DFT results

We ran PBEsol on rhombohedral ZnAlAsTe [R3m] (remark: doubtful) and found that its direction-averaged optical dielectric constant is 9.660, its orientation-averaged phonon thermal conductivity at 300 K is 19.57 W/(m·K), its κ_lat ⊥ c at 300 K is 20.94 W/(m·K), its lattice thermal conductivity in the c direction at 300 K is 16.83 W/(m·K), its Tr(κL)/3 at 300 K with zero isotopic mass variance is 20.16 W/(m·K) and its mean long-wavelength refractive index is 3.108.
When Rb6OTe2 [Fm-3m] is calculated with PBEsol, the direction-averaged optical dielectric constant is 4.416, the mean long-wavelength refractive index is 2.102 and the ne − no is 0.000.
When K2ScSbTe3S [Pm] is calculated with PBEsol, the direction-averaged optical dielectric constant is 9.700 and the mean long-wavelength refractive index is 3.115.
When Al5P2As2Sb [Imm2] is calculated with PBEsol (remark: doubtful), the direction-averaged optical dielectric constant is 9.741, the orientation-averaged phonon thermal conductivity at 300 K is 23.88 W/(m·K), the Tr(κL)/3 at 300 K with zero isotopic mass variance is 24.04 W/(m·K) and the mean long-wavelength refractive index is 3.121.
When NaLiLaScTe4 [P2/m] is calculated with PBEsol (remark: doubtful), the direction-averaged optical dielectric constant is 9.156 and the mean long-wavelength refractive index is 3.026.
When trigonal SrNiSeO6 [P312] is calculated with PBEsol (remark: doubtful), the direction-averaged optical dielectric constant is 5.997 and the mean long-wavelength refractive index is 2.449.
When tetragonal Rb3K2AgO2Te [P-4m2] is calculated with PBEsol, the direction-averaged optical dielectric constant is 3.489 and the mean long-wavelength refractive index is 1.868.
When ZnSe (uniaxially strained by +3% along [001], zero transverse strain) is calculated with SOGGA (remark: doubtful), the direction-averaged optical dielectric constant is 7.531 and the mean long-wavelength refractive index is 2.744. When unstrained ZnSe (F-43m) is measured, the refractive index is 2.44 (in the infrared). When unstrained ZnSe (cubic, F-43m) is measured, the electronic permittivity is 5.9.
We ran PBEsol on Sr2MgAs2 [Cmc21] (remark: doubtful) and found that its direction-averaged optical dielectric constant is 8.857 and its mean long-wavelength refractive index is 2.976.
When monoclinic ordered BeSnP1.5As0.5 [C2] (under biaxial strain of +2.4% in the (001) plane, other dimensions fixed) is calculated with r²SCAN (remark: doubtful), the direction-averaged optical dielectric constant is 10.36 and the mean long-wavelength refractive index is 3.219.
When monoclinic ordered AgGaS1.5Te0.5 [C2] is calculated with r2SCAN+D4, the direction-averaged optical dielectric constant is 7.090 and the mean long-wavelength refractive index is 2.663.
When Tl3SbSe3 [R3m] is calculated with PBEsol (remark: doubtful), the direction-averaged optical dielectric constant is 14.49, the orientation-averaged phonon thermal conductivity at 300 K is 0.263 W/(m·K), the κ_lat ⊥ c at 300 K is 0.287 W/(m·K), the lattice thermal conductivity in the c direction at 300 K is 0.216 W/(m·K), the Tr(κL)/3 at 300 K with zero isotopic mass variance is 0.264 W/(m·K) and the mean long-wavelength refractive index is 3.806.
When tetragonal Sr2PtH4 [I4/mmm] is calculated with PBEsol (remark: doubtful), the direction-averaged optical dielectric constant is 9.990 and the mean long-wavelength refractive index is 3.161.
We ran LDA on orthorhombic Tl2SBr3Cl3 [Fmm2] and found that its direction-averaged optical dielectric constant is 6.903 and its mean long-wavelength refractive index is 2.627.
We ran PBEsol on monoclinic ordered La2Se1.5S0.5Po [Cm] and found that its direction-averaged optical dielectric constant is 8.814 and its mean long-wavelength refractive index is 2.969.
We ran LDA on perovskite KTaO3 (+2.4% [001] uniaxial strain) and found that its direction-averaged optical dielectric constant is 5.544, its mean long-wavelength refractive index is 2.355 and its ne − no is 0.021. As measured, unstrained KTaO3 (Pm-3m) has an electronic permittivity of 4.592. As measured, unstrained KTaO3 (cubic perovskite, Pm-3m) has a refractive index of 2.24 (single crystal, paraelectric phase).
We ran LDA on B3 BeSe (under biaxial strain of +1% in the (001) plane, other dimensions fixed) and found that its direction-averaged optical dielectric constant is 6.091, its mean long-wavelength refractive index is 2.468 and its ne − no is -0.009. As measured, unstrained BeSe (F-43m) has an electronic permittivity of 6.1.
We ran r2SCAN+D3(BJ) on monoclinic CuNbO3 [C2/m] (+2.4% equibiaxial strain in (001)) (remark: doubtful) and found that its direction-averaged optical dielectric constant is 5.742 and its mean long-wavelength refractive index is 2.396.
When orthorhombic Ta2O5 [Cmmm] (+2.4% equibiaxial strain in (010)) is calculated with LDA, the direction-averaged optical dielectric constant is 5.759 and the mean long-wavelength refractive index is 2.400. Experimentally, unstrained Ta2O5 (phase not stated) has an electronic permittivity of 4.84 (from refractive index squared) and a refractive index of 2.24 (single crystal, at 514.5 nm).
We ran AK13 on Li2LuO6I [R-3] (at 8 GPa) and found that its direction-averaged optical dielectric constant is 3.316, its mean long-wavelength refractive index is 1.821 and its ne − no is 0.025.
When NaAcPb2S4 [I4/mmm] is calculated with r²SCAN (remark: doubtful), the direction-averaged optical dielectric constant is 8.911 and the mean long-wavelength refractive index is 2.985.
We ran r²SCAN on Rb5KSOTe [P4mm] (remark: doubtful) and found that its direction-averaged optical dielectric constant is 2.964 and its mean long-wavelength refractive index is 1.722.
We ran PBEsol on tetragonal LiCd2InTe4 [I-42m] (remark: doubtful) and found that its direction-averaged optical dielectric constant is 8.015 and its mean long-wavelength refractive index is 2.831.
When rhombohedral In2PbI6 [R3] is calculated with r²SCAN, the direction-averaged optical dielectric constant is 5.308 and the mean long-wavelength refractive index is 2.304.